Computed values

| Compound | Symmetry | experimental value | Method | Result |
|---|---|---|---|---|
| KAg3S2 | P-3m1 | - | hybrid DFT (HSE06) | computed smallest direct gap 2.97 eV |
| TaSbO4 | C2/c, no. 15 | TaSbO4 (Pna21): band gap 3.7 eV (powder, diffuse reflectance) | DFT (r2SCAN) | computed smallest direct gap 2.85 eV |
| Ba2YAuO6 | Fm-3m, no. 225 | - | hybrid DFT (HSE06) | computed smallest direct gap 3.39 eV |
| Ba3PCl3 | Pm-3m | - | hybrid DFT (HSE06) | computed smallest direct gap 1.69 eV |
| LiAu(OH)2 | Ibam, no. 72 | - | hybrid DFT (HSE06) | computed smallest direct gap 2.18 eV |
| K3Mg2Cl7 | I4/mmm, no. 139 | - | hybrid DFT (HSE06) | computed smallest direct gap 6.58 eV |
| alpha-platinum(IV) oxide | P-3m1, no. 164 | - | hybrid DFT (HSE06) | computed smallest direct gap 3.61 eV |
| FeAsSe | P21/c, no. 14 | band gap 0.6 eV (arsenopyrite type, ceramic, thermal gap, from resistivity at 600-900 K, resistivity vs temperature) | hybrid DFT (HSE06) | computed smallest direct gap 1.30 eV |
| LiSrSb | Pnma, no. 62 | - | HSE06+D3 | computed smallest direct gap 1.06 eV; mass per unit volume 4.73 g cm⁻³; energy above the convex hull of competing phases -107 meV/atom |
| KAg2Cl3 | Immm | - | hybrid DFT (HSE06) | computed smallest direct gap 3.77 eV |
| BaHfCl6 | R-3, no. 148 | - | hybrid DFT (HSE06) | computed smallest direct gap 5.60 eV |
| fergusonite lanthanum niobate | - | band gap 4.35 eV (monoclinic fergusonite, powder, UV-vis diffuse reflectance) | DFT (r2SCAN) | computed smallest direct gap 4.40 eV |
| Al(SeH)Se | Pma2 | - | hybrid DFT (HSE06) | computed smallest direct gap 4.14 eV |
| LiAg2H3S3 | Cm, no. 8 | - | hybrid DFT (HSE06) | computed smallest direct gap 2.66 eV |
| NaTeO3 | Ima2, no. 46 | - | DFT (r2SCAN) | computed smallest direct gap 2.67 eV |
| CrSI | Pmmn, no. 59 | - | hybrid DFT (HSE06) | computed smallest direct gap 1.52 eV |
| RbCdScTe3 | R-3m, no. 166 | - | hybrid DFT (HSE06) | computed smallest direct gap 2.15 eV |
| cubic potassium hexabromostannate | Fm-3m, no. 225 | - | hybrid DFT (HSE06) | computed smallest direct gap 2.27 eV |
| RbY2CuS4 | Cmcm, no. 63 | - | hybrid DFT (HSE06) | computed smallest direct gap 2.08 eV |
| Ra2MgCl6 | Fm-3m, no. 225 | - | hybrid DFT (HSE06) | computed smallest direct gap 5.99 eV; mass per unit volume 4.74 g cm⁻³ |
| KTlO2 | R-3m | - | hybrid DFT (HSE06) | computed smallest direct gap 2.20 eV |
| NaSnAs | P63mc, no. 186 | smallest direct gap 0.76 eV (powder, diffuse reflectance) | hybrid DFT (HSE06) | computed smallest direct gap 1.01 eV |
| Mg2ScSbO6 | R3, no. 146 | - | hybrid DFT (HSE06) | computed smallest direct gap 5.90 eV; computed SOC-corrected band gap 5.82 eV; mass per unit volume 4.73 g cm⁻³; energy above the convex hull of competing phases -5 meV/atom |
| Mg2Hg3(AsO4)2 | P-1, no. 2 | - | hybrid DFT (HSE06) | computed smallest direct gap 2.78 eV |
| chlorine azide (N3Cl) | Cmc21, no. 36 | - | r2SCAN+D4 | computed smallest direct gap 2.76 eV |
| CsAl2OF5 | I-4m2, no. 119 | - | hybrid DFT (HSE06) | computed smallest direct gap 6.87 eV; mass per unit volume 4.16 g cm⁻³; energy above the convex hull of competing phases 62 meV/atom |
| MgIn2Se4 | I-4 | - | hybrid DFT (HSE06) | computed smallest direct gap 2.30 eV |
| Cs2TeI2Cl4 | I4/mmm | - | hybrid DFT (HSE06) | computed smallest direct gap 2.45 eV |
| PbTeCl4 | I4/m, no. 87 | - | hybrid DFT (HSE06) | computed smallest direct gap 2.19 eV |
| AgNbMoO6 | Cm | - | hybrid DFT (HSE06) | computed smallest direct gap 2.41 eV |
| KSnP | P63mc, no. 186 | - | hybrid DFT (HSE06) | computed smallest direct gap 1.53 eV |
| tin(II) sulfide (SnS) | Pnma, no. 62 | smallest direct gap 1.23 eV (20 K, photoreflectance) | vdW-DF-cx | computed smallest direct gap 0.53 eV |